| formula | symmetry | system | experiment | functional | remark | result |
|---|---|---|---|---|---|---|
| TiMo | R-3m | at 1.5 GPa | - | DFT (PBEsol) | - | mean density of states in a window of roughly ±0.2 eV centred on EF 1.259 states/eV per atom; Fermi velocity averaged over the Fermi surface 4.264 10⁵ m/s |
| monoclinic NbMoS2Se2 | Pm | - | - | r2SCAN meta-GGA | - | mean density of states in a window of roughly ±0.2 eV centred on EF 0.549 states/eV per atom |
| wurtzite GaN | P63mc | on the lattice of AlN | unstrained GaN (P63mc): static permittivity 9 (300 K) | DFT (PBE) | - | static dielectric constant κ 9 |
| W3S4Se2 | - | sheet, +2.4% biaxial strain in its plane | - | HSE06@PBE | doubtful | conduction band minimum below the vacuum level 3.6 eV |
| tetragonal Y2CoGa8 | P4/mmm | +2.4% biaxial strain in the (110) plane | - | r²SCAN+SOC | - | mean density of states in a window of roughly ±0.4 eV centred on EF 0.336 states/eV per atom; E_strained − E_unstrained 10.97 meV/atom; mean in-plane stress σ∥ (positive = tensile) 4.000 GPa |
| orthorhombic Fe3Co2Ni7 | Pmm2 | +3.6% biaxial strain in the (001) plane | - | MS2 | - | magnetization M 1.4 Bohr magnetons per atom |
| trigonal Pt2Al3 | P-3m1 | at 8 GPa | - | DFT-LDA | - | mean density of states in a window of roughly ±0.2 eV centred on EF 0.170 states/eV per atom |
| monoclinic LaTaO4 | P21/c | +1% uniaxial strain along [010] | unstrained LaTaO4 (P21/c): volume 13.63 Å³/atom (diffraction) | r2SCAN meta-GGA | - | average volume per atom 14 Å^3/atom |